* MgGeO3 ilmenite: revPBE average volume per atom 10.5 Å3/atom [measured: volume 9.67 Å³/atom (diffraction)]